potassium nickel oxide K2NiO2 in I4/mmm, no. 139, (001) biaxial strain, ε = -3% by HSE06 hybrid DFT -> net magnetic moment μ 0.4 μB per atom
indium aluminum phosphide In4AlP5 in Imm2, no. 44, P = 2 GPa by DFT (PBE) -> average volume per atom 24 Å^3/atom
cesium platinum iodide Cs2PtI6 in Fm-3m, no. 225, keeping the Rb2PtI6 lattice by DFT (PBEsol) -> computed smallest valence-to-conduction band gap at the same k-point 0.290 eV [experiment: unstrained Cs2PtI6 (Fm-3m): band gap 1.3 eV (powder, experimental gap)]
aluminum oxide Al2O3 in R3m, no. 160, +2.4% [0001] uniaxial strain by PBE+D3 (remark: doubtful) -> average volume per atom 9 Å^3/atom [experiment: unstrained Al2O3 (R-3c): volume 8.53 Å³/atom (diffraction)]
Sn2PtS4Se2 in P3m1, no. 156, P = 4 GPa by DFT-LDA -> average volume per atom 19 Å^3/atom
ZrNbN2 in P4/mmm by DFT (PBE) (remark: doubtful) -> mean Fermi velocity ⟨vF⟩ 8.182 10⁵ m/s
MnNi2In in Fm-3m, on the lattice of MnCu2In by DFT (PBE) -> computed energy gap 0.0 eV
AgPb4O4Cl in P4/n, no. 85, (001) biaxial strain, ε = -2.25% by rev-vdW-DF2 -> average volume per atom 21 Å^3/atom [experiment: unstrained AgPb4O4Cl (P4/n): volume 21.02 Å³/atom (diffraction)]
zirconium titanium silicide ZrTiSi4 in C2/m, no. 12, (100) biaxial strain, ε = -1.6% by DFT (PBEsol) -> density of states within about 0.4 eV of the Fermi energy 0.259 states/eV per atom, strain-induced change in total energy 8.222 meV per atom, average in-plane normal stress (+ tensile, − compressive) -5.491 GPa
intermetallic WAg in Pmma, no. 51 by revTPSS -> heat of formation 0.7 eV atom⁻¹
tantalum vanadium molybdenum oxide TaVMoO8 in Cm, no. 8, (100) biaxial strain, ε = -1.5% by DFT (PBEsol) -> direction-averaged hole mass mh (harmonic mean) 2.210 mₑ, strain-induced change in total energy 5.614 meV per atom, average in-plane normal stress (+ tensile, − compressive) -4.375 GPa
Al4TeSeS2 in P3m1, no. 156 by rVV10 -> ρ 3.095 g/cm³, ⟨dNN⟩ 2.469 Å, unit-cell parameter a 3.799 Å, c 16.25 Å, mean distance d_avg of the 4 nearest atoms from the Al site 2.501 Å
intermetallic InAl5 in C2/m, no. 12, +1.5% [001] uniaxial strain by DFT (PBE) -> density of states within about 0.2 eV of the Fermi energy 0.430 states/eV per atom, strain-induced change in total energy 0.598 meV per atom, uniaxial stress (tension positive) 0.785 GPa
HfZr4NbN6 in Cm by BLYP -> density of states within about 0.4 eV of the Fermi energy 0.378 states/eV per atom
titanium platinum silicide TiPtSi2 in Pmn21, no. 31, (001) biaxial strain, ε = -0.75% by SevenNet-l3i5 (machine-learned potential) -> average volume per atom 15 Å^3/atom
LiTi2Fe6O13 in P1 by PBE+U -> unit-cell parameter a 6.546 Å, unit-cell parameter b 6.554 Å, c 6.608 Å